| crystal | symmetry | functional | remark | result | lab value |
|---|---|---|---|---|---|
| ordered RbIn0.5Ga0.5F3 | R-3, no. 148 | r²SCAN | - | principal EFG component V_zz at the Rb site 0.99 ×10²¹ V/m²; EFG asymmetry parameter η at the Rb site 0.00; absolute value of the nuclear quadrupole coupling constant of rubidium 3.18 MHz; highest Rb NQR frequency 1.59 MHz; principal EFG component V_zz at the In site 1.18 ×10²¹ V/m²; EFG asymmetry parameter η at the In site 0.00 | - |
| Na2SiN2 | Ibam | r²SCAN | - | hole effective mass along c 0.94 m0; effective mass of holes in the a direction 3.2 m0; b-axis hole effective mass 33 m0 | - |
| Sm2BiO2 | I4/mmm | r²SCAN | - | DOS(E_F) 0.13 per eV per atom | - |
| Mn2Ge | I4/mmm, no. 139 | r²SCAN | - | perceptual lightness L* 78; CIELAB red-green coordinate a* 0.00; yellowness (b*) 4; colour coordinate C* (CIELAB) 4 | - |
| AuCl3 | P2_1/c, no. 14 | r2SCAN+rVV10 shifted to the HSE06 gap | - | long-wavelength index of refraction 2.21; electronic part of the relative permittivity (ε_el) 4.88; n(589 nm) 2.43; zero-frequency electronic birefringence Δn(0) 0.398; optical anisotropy Δn (589 nm) 0.507; E_onset (direct absorption, α = 1/μm) 2.63 eV | - |
| CaSeO4 | I4_1/a, no. 88 | HSE06 | - | computed direct gap E_g^dir 5.83 eV; computed band-gap energy (incl. SOC) 5.78 eV | - |
| tetragonal FeBiO3 | - | r2SCAN+U | - | band gap pressure coefficient 8.0 meV/GPa; computed slope of E_g versus the natural logarithm of volume -0.78 eV; computed direct-gap volume deformation potential a_V 1.06 eV; d ln M/d ln V 0.14; B 97.6 GPa | FeBiO3 (R3c): bulk modulus = 100 GPa (powder, synchrotron XRD in a diamond anvil cell at room temperature); FeBiO3 (rhombohedral, R3c): pressure slope of the gap = -58 meV/GPa (single crystal, below 3.4 GPa, optical absorption under pressure) |
| KRhAs2O7 | P-1 | r2SCAN shifted to the HSE06 gap | - | long-wavelength index of refraction 1.89; electronic part of the relative permittivity (ε_el) 3.58; n(589 nm) 1.94; zero-frequency electronic birefringence Δn(0) 0.058; optical anisotropy Δn (589 nm) 0.068; Abbe number 22 | - |
| Sc2IrAl | P4/mmm | r²SCAN | - | NN Sc–Ir separation 2.80 Å; NN Sc–Al separation 2.91 Å | - |
| Cr2P3O12 | R-3, no. 148 | r2SCAN+U | - | DOS(E_F) 0.26 per eV per atom | - |
| Sc3Zn8Al | R3m | r²SCAN | - | scandium 3d density of states at the Fermi energy per eV per scandium atom 1.25; zinc 3d density of states at the Fermi energy per eV per zinc atom 0.013; aluminum 3p density of states at the Fermi energy per eV per aluminum atom 0.25 | - |
| Al4Y10Ge11 | C2/m, no. 12 | r²SCAN | - | average Bader charge of Y 1.57 e; average Bader charge of Al 0.53 e; average Bader charge of Ge -1.62 e | - |
| Y2NiPtO6 | P21/c | r2SCAN+U | - | principal EFG component V_zz at the Y site -8.44 ×10²¹ V/m²; EFG asymmetry parameter η at the Y site 0.46; principal EFG component V_zz at the Ni site -1.84 ×10²¹ V/m²; EFG asymmetry parameter η at the Ni site 0.50; absolute value of the nuclear quadrupole coupling constant of nickel 7.22 MHz; highest Ni NQR frequency 3.76 MHz | - |
| IrAg2KCl6 | R-3, no. 148 | r2SCAN+rVV10 | - | principal EFG component V_zz at the K site -0.68 ×10²¹ V/m²; EFG asymmetry parameter η at the K site 0.00; absolute value of the nuclear quadrupole coupling constant of potassium 0.986 MHz; highest K NQR frequency 0.493 MHz; principal EFG component V_zz at the Ag site 5.12 ×10²¹ V/m²; EFG asymmetry parameter η at the Ag site 0.00 | - |
| Cu2PtSc | I4/mmm, no. 139 | r²SCAN | - | G 51.7 GPa; Young's modulus of elasticity 139 GPa; lateral contraction ratio ν 0.35; volumetric mass density 10.6 g/cc; B 152 GPa; Ranganathan–Ostoja-Starzewski anisotropy index 1.0 | - |
| YCmZr2O7 | Imma, no. 74 | r²SCAN | - | E above hull 29 meV/atom; E_coh 7.28 eV atom⁻¹; volumetric mass density 7.06 g/cc; net magnetic moment 0.00 μB per formula unit; formation energy per atom including spin-orbit coupling -3.711 eV atom⁻¹ | - |
| MgNiFe4O8 | C2/m | r2SCAN+U | - | compression modulus 191 GPa | - |
| Be12Mn | I4/mmm, no. 139 | r²SCAN | - | μ_0M 0.22 T; P(E_F) 3 % | - |
| ZnRh3Nb2 | P4/mmm, no. 123 | r²SCAN | - | elastic stiffness C11 298 GPa; elastic stiffness C12 161 GPa; elastic stiffness C13 187 GPa; elastic stiffness C33 302 GPa; elastic stiffness C44 99.6 GPa; elastic stiffness C66 63.2 GPa | - |
| ordered Mg0.5Hg0.5Br2 | R-3m, no. 166 | r2SCAN+rVV10 | - | Hg 5d orbital occupancy per atom 10; mercury 5d band centre (filled states only, valence band top at zero) -5.64 eV; Br 4p orbital occupancy per atom 5.6; bromine 4p band centre (filled states only, valence band top at zero) -1.86 eV | - |
| ScSrKSi2O7 | P2_1/c, no. 14 | r2SCAN shifted to the HSE06 gap | - | E_onset (direct absorption, α = 1/μm) 6.97 eV; computed onset–gap separation (E_onset − E_gap) 0.22 eV; E_onset (direct absorption, α = 10/μm) 7.11 eV; α_dir(589 nm) 0.00 per μm; η_max of an ideal 0.5 μm thick solar cell (direct transitions only) 0.0 % | - |
| ScCuS2 | P3m1, no. 156 | r²SCAN | - | Cu 3d orbital occupancy per atom 9.7; copper 3d band centre (filled states only, valence band top at zero) -2.20 eV; Sc 3d orbital occupancy per atom 1.7; S 3p orbital occupancy per atom 4.9; sulfur 3p band centre (filled states only, valence band top at zero) -3.76 eV | - |
| Al10PtBa3O20 | C2/m, no. 12 | r²SCAN | - | elastic stiffness C46 2.0 GPa | - |
| AuRb4I2Br | P2/m, no. 10 | r2SCAN+rVV10 | - | average Bader charge of Rb 0.82 e; average Bader charge of Au -0.80 e; average Bader charge of I -0.81 e; average Bader charge of Br -0.84 e | - |
| Y2SrSi6 | P6/mmm, no. 191 | r²SCAN | - | mean Sr Bader volume 17.2 Å^3; mean Y Bader volume 16.2 Å^3; mean Si Bader volume 21.9 Å^3 | - |
| Au2Lu5Te2 | Cmce, no. 64 | r2SCAN+rVV10 | - | mean Lu Bader volume 16.2 Å^3; mean Au Bader volume 32.8 Å^3; mean Te Bader volume 39.5 Å^3 | - |
| Zn4Mg5 | C2/m, no. 12 | r²SCAN | - | shortest Zn–Zn distance 2.44 Å; NN Mg–Zn separation 2.65 Å | - |
| PdEuAt4O12 | C2, no. 5 | r²SCAN | - | plasma frequency ω_p 0.95 eV; rms Fermi velocity ⟨v_F²⟩^(1/2) 1.10 ×10⁵ m/s; ρλ 116 ×10⁻¹⁶ Ω m²; minimum plasma energy ħω_p 0.52 eV; Drude plasma energy (maximum over directions) 1.25 eV; product of resistivity and electron mean free path along the most favourable axis 75.4 ×10⁻¹⁶ Ω m² | - |
| CaZr(BO3)2 | R-3 | r²SCAN | - | energy offset between the first and second valence bands 0.29 eV | - |
| Ti2Al | Cmcm | r²SCAN | - | elastic stiffness C11 167 GPa; elastic stiffness C12 78.1 GPa; elastic stiffness C13 63.9 GPa; elastic stiffness C22 210 GPa; elastic stiffness C23 48.6 GPa; elastic stiffness C33 231 GPa | - |
| TaY4N5 | I4, no. 79 | r²SCAN | metallic, and in good metals electrons carry most of the heat | electronic thermal conductivity from the Wiedemann–Franz law at 300 K 27 W/(m K); K/G 1.29; longitudinal acoustic velocity 6.80 km s⁻¹; transverse wave speed c_T 4.20 km s⁻¹; average sound speed v_avg 4.63 km s⁻¹; Debye characteristic temperature 576 K; κ_min 1.5 W/(m K) | - |
| HgAg6F8 | R-3, no. 148 | r²SCAN | - | mean Ag Bader volume 18.2 Å^3; mean Hg Bader volume 16.6 Å^3; mean F Bader volume 11.8 Å^3 | - |